DFT results

Calculations on the cesium potassium silver arsenide Cs3KAg2As2 in Pm with HSE06@PBE yield a calculated E_g (direct) of 1.508 eV.
With PBEsol, we obtain for antiperovskite Fe3GaC (ferromagnetic (111) planes stacked antiferromagnetically) an electronic density of states near the Fermi level (within about 0.4 eV) of 0.962 states/eV per atom and a highest spin magnetic moment among all atomic sites of 1.541 μB.
With r2SCAN, we obtain for Hf3CN2 in P2/m (under biaxial strain of +3% in the (100) plane) a cell volume per atom of 12.3 Å³/atom.
Calculations on cubic perovskite BaZrO3 (under biaxial strain of +3% in the (001) plane) with GW (G0W0 from PBE) yield a calculated E_g (direct) of 4.577 eV. Experiment gives unstrained BaZrO3 (cubic perovskite, Pm-3m) a smallest direct gap of 4.86 eV (UV-visible transmittance).
Calculations on a two-dimensional structure of tungsten zirconium sulfide WZrS4 (in-plane uniaxial ε = -1%, ⊥ shortest lattice translation) with GFN1-xTB (tight binding) yield a calculated E_g (direct) of 0.303 eV.
Calculations on the cadmium zinc oxide CdZnO2 in P3m1 with PBEsol yield a cell volume per atom of 13.9 Å³/atom.
Calculations on the indium oxide In2O3 in Pbcn with HSE06@PBE yield a calculated band gap of 2.45 eV. In experiments on In2O3 (cubic, Ia-3), the band gap is 2.8 eV.
With WC+SOC, we obtain for alpha-WC (shear strain of +1.2% between the [1-100] and [11-20] directions) an electronic density of states near the Fermi level (within about 0.2 eV) of 0.156 states/eV per atom and an average Fermi velocity of 4.827 10⁵ m/s.
Calculations on CsLiPb2Cl6 in P4/mmm (at 4.5 GPa) with PBE yield a lattice constant a of 5.340 angstrom, a length of lattice vector c of 10.97 angstrom, a crystallographic density D_x of 4.073 g cm⁻³, a ⟨d_NN⟩ of 2.890 angstrom, a shortest bond length from Pb to its first coordination sphere of 2.667 angstrom and a longest Pb–neighbour distance in the first coordination sphere of 2.816 angstrom.
With PBE, we obtain for the tantalum vanadium sulfide TaVS5 in Pm (at 3 GPa) an electronic density of states near the Fermi level (within about 0.2 eV) of 0.408 states/eV per atom.
With PBEsol, we obtain for Rb2SeCl3I3 in R3m a calculated band gap of 1.29 eV.
With PBEsol, we obtain for MoRu2Al intermetallic in Fm-3m (remark: without LO-TO splitting) a highest optical phonon frequency at Γ of 319 cm-1.
With PBEsol, we obtain for Fe3CoPt3 in Cm an electronic density of states near the Fermi level (within about 0.2 eV) of 0.973 states/eV per atom, a degree of spin polarisation around E_F of -47.16 % and a highest spin magnetic moment among all atomic sites of 2.774 μB.
With PBEsol, we obtain for Al4As3Sb in Cm (under biaxial strain of +1.5% in the (010) plane) (remark: doubtful) an average electronic part of the relative permittivity of 10.56 and a n_avg (long-wavelength limit, mean over directions) of 3.249.
Calculations on Zn2SeTe in P-4m2 (under biaxial strain of +0.5% in the (100) plane) with PBE0 yield a calculated E_g (direct) of 2.588 eV. Experimentally, unstrained ZnSe0.5Te0.5 (alloy, F-43m) has a band gap of 2.3 eV.
With PBE, we obtain for BaLi2SnSe4 in P-42c a relative energy vs. I-42m ordering of 153.5 meV atom⁻¹ and a direction-averaged hole mass m_h (harmonic mean) of 1.121 m_0.
With PBE, we obtain for LuCo4B4 in P42/nmc a lattice constant a of 4.977 angstrom and a length of lattice vector c of 6.913 angstrom. Experimentally, it has a = 4.998, c = 6.947 Å (298 K).
Calculations on the tantalum tungsten molybdenum nitride Ta3WMo4N4 in P4mm (under biaxial strain of +0.75% in the (001) plane) with PBEsol yield a cell volume per atom of 12.2 Å³/atom.
Calculations on FeCo3Pd2 intermetallic in P3m1 with LDA yield an electronic density of states near the Fermi level (within about 0.4 eV) of 1.144 states/eV per atom, a degree of spin polarisation around E_F of -34.04 % and a highest spin magnetic moment among all atomic sites of 2.743 μB.
With revTPSS, we obtain for CrZrCN in P4/mmm (remark: not the ground state) a calculated band gap of 0.00 eV.
With revPBE, we obtain for CsCl-type AuCd an electronic density of states near the Fermi level (within about 0.2 eV) of 0.248 states/eV per atom and an average Fermi velocity of 15.38 10⁵ m/s.
With LDA, we obtain for CsAu intermetallic in Pm-3m (under uniaxial strain of -1.5% in the [111] direction) a direction-averaged hole mass m_h (harmonic mean) of 0.094 m_0, an E(ε) − E(0) of 0.926 meV atom⁻¹ and a tension-positive uniaxial stress of -0.593 GPa.
With r2SCAN, we obtain for GeS2O6 in P2_1/c (remark: doubtful) a direction-averaged hole mass m_h (harmonic mean) of 4.157 m_0.
Calculations on the zirconium titanium silicide ZrTiSi2 in Pmmn with PBEsol yield a crystallographic density D_x of 5.009 g cm⁻³, a ⟨d_NN⟩ of 2.604 angstrom, a lattice constant a of 3.670 angstrom, a lattice parameter b of 7.449 angstrom, a length of lattice vector c of 4.737 angstrom and a ⟨d⟩ from the Si site to its 8 NNs of 2.663 angstrom.
Calculations on Fe2CoNi intermetallic in P4/mmm (under biaxial strain of +1% in the (001) plane) with LDA yield a cell volume per atom of 10.1 Å³/atom.
With PBEsol, we obtain for GeSi7 in R3m (-2.25% biaxial strain in the (0001) plane, other dimensions held) (remark: doubtful: the gap is so narrow that the bands may be inverted) a CBM effective mass of 0.26 m_0.
With SevenNet-l3i5 (machine-learned potential), we obtain for Fe3CoPtNi intermetallic in P4mm (under biaxial strain of -0.5% in the (001) plane) a cell volume per atom of 11.8 Å³/atom.
With PBEsol, we obtain for InBAs2 in P-4m2 a θ_D from the mean sound velocity of 335.6 K.
Calculations on GeSSe in C2 with r2SCAN yield a crystallographic density D_x of 4.768 g cm⁻³, a ⟨d_NN⟩ of 2.464 angstrom, a lattice constant a of 12.21 angstrom, a lattice parameter b of 7.119 angstrom, a length of lattice vector c of 7.126 angstrom and a lattice angle β of the conventional cell of 124.3 deg. In the lab, GeSSe (β) shows a density of 3.6 g/cm³ (phase obtained by shock compression).
Calculations on the cadmium chromium selenide CdCrSe2 in R3m (under uniaxial strain of +1% in the [11-20] direction) with PBE yield a magnetization M of 1.00 Bohr magnetons per atom.
Calculations on Mn2Co3Pt3 in P-4m2 with MACE-MPA-0 (machine-learned potential) yield a cell volume per atom of 13.5 Å³/atom.
With MACE-MPA-0 (machine-learned potential), we obtain for hcp K in P63/mmc an elastic tensor component C44 of 0.79 GPa.